Simulation summary

| compound | symmetry | case | expt. | functional | remark | result |
|---|---|---|---|---|---|---|
| intermetallic Mg5NiZn4 (110) | P4/mmm, no. 123 | 9.0 Å slab | - | MS-PBEl | - | density of states within about 0.2 eV of the Fermi energy 0.386 states/eV per atom |
| intermetallic Zr4Ni4LiAg | P4/m, no. 83 | - | - | HSE06 hybrid DFT | - | density of states within about 0.4 eV of the Fermi energy 0.485 states/eV per atom |
| intermetallic Ti3MoAl2 | P-3m1, no. 164 | neutral Al vacancy defect (Vac_Al), 54-site supercell | - | BEEF-vdW | - | density of states within about 0.4 eV of the Fermi energy 0.667 states/eV per atom |
| intermetallic TiTaCo4Pt2 | Pmm2, no. 25 | neutral Co vacancy defect (Vac_Co) (site 1 of 4), 32-site supercell | - | DFT (PBEsol) | - | density of states within about 0.4 eV of the Fermi energy 0.823 states/eV per atom; spin polarization P close to the Fermi level -40.99 %; total magnetic moment per cell 8.459 μ_B; highest spin moment of any atom 1.141 μ_B |
| intermetallic Co2AgAl (11-20) | P3m1, no. 156 | 8.1 Å slab | - | HSE06 hybrid DFT | - | electron work function 4.26 eV |
| La3Pt2Si4 (lanthanum platinum silicide) | C2/m, no. 12 | neutral La vacancy defect (Vac_La) (site 2 of 2), 27-site supercell | - | r2SCAN meta-GGA | - | density of states within about 0.4 eV of the Fermi energy 0.556 states/eV per atom |
| Ga2Al3PAs4 (100) | Imm2, no. 44 | 8.0 Å slab | - | PET-MAD-S 1.6 (machine-learned potential) | - | E_surf 0.80 J/m2 |
| Ta3Al2 | P4/mbm | (100) surface, 10.4 Å film | - | EAM (force field) | - | E_surf 1.11 J/m2 |
| Y3CTe | Cmcm | - | - | PET-MAD-S 1.6 (machine-learned potential) | - | softest optical mode frequency at q = 0 (negative if unstable) 81.29 cm⁻¹ |
| intermetallic V6RhGa | Pm-3, no. 200 | Au replacing Rh (Au_Rh), substitution level 1/4 | - | optB88-vdW | doubtful: it includes the strain energy of another functional's geometry | substitutional energy 1.11 eV |
| rock-salt CdS | Fm-3m, no. 225 | - | CdS (F-43m): volume 24.81 Å³/atom (diffraction) | WC | - | volume 19.8 Å^3/atom |
| hexagonal K3Bi | P63/mmc | (0001) surface, 21.7 Å film | - | HISS+SOC | - | theoretical band gap E_g 0.25 eV |
| Co6ZrSi4 (cobalt zirconium silicide) | P-6m2, no. 187 | - | - | MVS | - | density of states within about 0.4 eV of the Fermi energy 0.653 states/eV per atom |
| InGa5N5Sb | P3m1, no. 156 | neutral Ga vacancy defect (Vac_Ga) (site 3 of 5), 36-site supercell, all Δμ = 0 relative to the elemental phases | - | r2SCAN meta-GGA | - | defect formation enthalpy ΔH_f 6.73 eV |
| RbLiTeCl6 | P312, no. 149 | neutral Kr in an interstitial position (Kr_i), 27-site supercell | - | HSE06 hybrid DFT | - | theoretical widest gap in the density of states around E_F 3.660 eV; theoretical electronic gap between occupied and empty levels 3.660 eV |
| InMoO4F | C2/m, no. 12 | As replacing O (As_O) (site 3 of 3), substitution level 1/16 | - | DFT (PBEsol) | - | substitutional energy 4.92 eV |
| intermetallic Pt3Cu2 (110) | P4/m, no. 83 | 17.2 Å slab | - | rev-vdW-DF2 | doubtful: it includes the strain energy of another functional's geometry | E_surf 2.20 J/m2 |
| Y2SiGe2 | C2/m, no. 12 | - | - | vdW-DF-cx | - | theoretical band gap E_g 0.00 eV |
| MgCdCu3Ga | P63mc | - | - | SevenNet-l3i5 (machine-learned potential) | - | volume 15.1 Å^3/atom |
| Hf2Zr2S7Se | P3m1, no. 156 | Br replacing S (Br_S) (site 1 of 7), substitution level 1/28 | - | DD-RSH-CAM | - | theoretical electronic gap between occupied and empty levels 0.000 eV |
| HfGe | Fm-3m | (001) surface, 10.7 Å film | - | WC | - | electron work function 4.37 eV |
| Zn5SeTe4 (100) | I-4m2, no. 119 | 8.5 Å slab | - | DFT-LDA | doubtful: it includes the strain energy of another functional's geometry | E_surf 0.48 J/m2 |
| 1T-PtSe2 | - | Cd replacing Pt (Cd_Pt), substitution level 1/9 | - | SCAN+rVV10 | - | substitutional energy 1.19 eV |
| PdAu14In | Amm2 | neutral Au vacancy (site 1 of 7), 32-atom cell, from the pure elements | - | DFT (PBEsol) | - | defect formation enthalpy ΔH_f 0.54 eV |